DFT results

Cs2GeCl4 [Fmm2] by HSE06 → theoretical band gap 2.77 eV
Zn5O2(PO4)2 [I-42d] by HSE06 → theoretical band gap 4.24 eV
monoclinic SrAl$_{2}$O$_{4}$ by r2SCAN → theoretical band gap 4.92 eV; vs experiment: band gap 6.5 eV
Ba3Ir2Ga3 [Cmcm] by r2SCAN → theoretical band gap 0.00 eV